PBE+D3 run on B6O (R-3m) finished: theoretical VBM–CBM gap = 1.93 eV
BLYP run on NdFeO3 (Pnma) finished: formation energy per atom = -2.45 eV atom⁻¹; vs expt.: formation enthalpy = -1362 kJ/mol (298.15 K)
LAK run on rutile TiO2 (P42/mnm) finished: formation energy per atom = -3.35 eV atom⁻¹; vs expt.: formation enthalpy = -943.9 kJ/mol (298 K, CODATA review of thermochemical data)
HSEsol run on A15 Cr3Ga (Pm-3n) finished: unit-cell parameter a = 4.914 angstrom; vs expt.: a = 4.645 Å (Cr3Si type)
BEEF-vdW run on KH (Fm-3m) finished: theoretical minimum direct band gap = 3.69 eV
PBE0 run on fluorite EuF2 finished: orientation-averaged shear modulus G = 32.4 GPa, Young's modulus (isotropic average) = 84.2 GPa, Poisson coefficient ν in the isotropic approximation = 0.300, single-crystal elastic constant C11 = 119 GPa, single-crystal elastic constant C12 = 45.5 GPa, single-crystal elastic constant C13 = 45.5 GPa; vs expt.: shear modulus = 30.79 GPa (fluorite, single crystal, 300 K, Hill average of single-crystal constants, ultrasonic pulse), Poisson's ratio = 0.294 (fluorite, 300 K, Hill average, ultrasonic pulse), C11 = 107.4 GPa (fluorite, single crystal, 300 K, ultrasonic), C12 = 43.4 GPa (fluorite, single crystal, 300 K, ultrasonic)
r²SCAN run on monoclinic InSb2S4Cl (C2/m) finished: theoretical minimum direct band gap = 1.84 eV; vs expt.: band gap = 1.8 eV (UV-vis diffuse reflectance)
HSE06 run on phase II CsNO3 finished: mean atomic volume = 18.5 Å³ per atom; vs expt.: volume = 17.70 Å³/atom (diffraction)
optB86b-vdW run on GdAlO3 perovskite (Pnma) finished: K0 = 194 GPa; vs expt.: bulk modulus = 203 GPa (perovskite, adiabatic aggregate value)
rev-vdW-DF2 run on monoclinic Rb4Ge(P2S6)2 (C2/c) finished: unit-cell parameter a = 12.155 angstrom, b-axis lattice constant = 7.995 angstrom, c-axis length = 23.609 angstrom, β angle = 99.95 degrees
r²SCAN run on monoclinic RbBa2P5O15 (Pc) finished: formation energy per atom = -2.67 eV atom⁻¹
r2SCAN+rVV10 with independent particles and r2SCAN+rVV10's gap run on francisite (BiCu3O2(SeO3)2Cl), based on the r²SCAN-rVV10 crystal structure (remark: at long wavelengths) finished: n = 2.24, n_max − n_min = 0.103
rVV10 run on hexagonal Laves phase NbFe2 finished: unit-cell parameter a = 4.793 angstrom, c-axis length = 7.911 angstrom; vs expt.: a = 4.838, c = 7.885 Å (C14 Laves, powder XRD)
MS2 run on rhombohedral Bi2Se3 finished: mean atomic volume = 29.6 Å³ per atom; vs expt.: volume = 28.38 Å³/atom (diffraction)
PBEsol run on B3 BeS finished: formation energy per atom = -1.09 eV atom⁻¹; vs expt.: formation enthalpy = -55.8 kcal/mol (298 K)
r2SCAN+rVV10 run on alpha-Co2SiO4 finished: K0 = 157 GPa; vs expt.: bulk modulus = 148.2 GPa (ultrasonic resonance)
r²SCAN run on B1 GdN finished: net magnetization = 3.50 μB per atom; vs expt.: saturation moment per atom = 3.3 μB (0 K)
r2SCAN+rVV10 run on CuAl2-type FeGe2 finished: E_coh = 4.29 eV atom⁻¹
r2SCAN+D4 run on YGG (Y3Ga5O12) finished: longitudinal sound velocity = 7.18 km/s, transverse sound velocity = 3.95 km/s, TD = 581 K; vs expt.: Debye temperature = 584 K (garnet, single crystal, from elastic constants, from measured elastic constants, Brillouin scattering)
HSE06+D3 run on hexagonal SrIn2As2 (P63/mmc) finished: mean atomic volume = 27.0 Å³ per atom
r2SCANh run on monoclinic LiBO2 (P21/c) finished: unit-cell parameter a = 5.800 angstrom, b-axis lattice constant = 4.344 angstrom, c-axis length = 6.407 angstrom, β angle = 114.77 degrees; vs expt.: a = 5.853, b = 4.346 Å (monoclinic, infinite BO2 chains, single crystal, P2_1/c setting, single-crystal XRD, on the paper's own axes)
OFR2 run on TaV2 Laves phase (Fd-3m) finished: net magnetization = 0.00 μB per atom
HSE06 run on ilmenite NiTiO3 (R-3), on the r2SCAN structure (remark: on the structure from r²SCAN) finished: optical permittivity ε_opt = 5.16
PBE0 run on zeta-Fe2N-type V2C finished: mean atomic volume = 10.5 Å³ per atom; vs expt.: volume = 10.99 Å³/atom (diffraction)
optB86b-vdW run on rhombohedral VCl3 (R-3) finished: mean atomic volume = 21.9 Å³ per atom; vs expt.: volume = 22.62 Å³/atom (diffraction)
HSE06+D3 run on perovskite KCoF3 (Pm-3m) finished: theoretical minimum direct band gap = 5.09 eV
LDA run on zinc-blende CdTe (F-43m) finished: K0 = 46 GPa; vs expt.: bulk modulus = 42 GPa (cubic ZnS type, mean cation polyhedral modulus, equals crystal's by symmetry)
r2SCAN-L run on hexagonal CuSe finished: formation energy per atom = -0.16 eV atom⁻¹; vs expt.: formation enthalpy = -40 kJ/mol, or -0.207 eV/atom (hexagonal)
B3LYP run on In4Se3 (Pnnm) (remark: it relaxed far from the starting structure) finished: formation energy per atom = -0.59 eV atom⁻¹
PBE0 run on rutile OsO2 finished: formation energy per atom = -0.93 eV atom⁻¹; vs expt.: formation enthalpy = -70.4 kcal/mol (298 K)
LAK run on HgCr2Se4 (Fd-3m) finished: theoretical minimum direct band gap = 0.41 eV; vs expt.: band gap = 0.27 eV (4.2 K, optical absorption edge at liquid helium temperature)
r2SCAN+D3 run on alpha-NbO2 finished: K0 = 242 GPa; vs expt.: bulk modulus = 235 GPa